At the DFT-PBEsol level, α-CsCl (space group Pm-3m) (remark: without LO-TO splitting) shows a maximum zone-center phonon frequency (no LO-TO splitting) of 93 cm^-1. When CsCl (Pm-3m) is measured, the highest zone-centre phonon is 101 cm⁻¹ (film, far-infrared transmission).

At the PBE0 level, La3LuSe6 (space group Pnnm) (on the r2SCAN+rVV10 structure) shows a calculated smallest direct band-gap energy E_g,dir of 1.66 eV. In experiments on it, the band gap is 1.26 eV (powder, diffuse reflectance).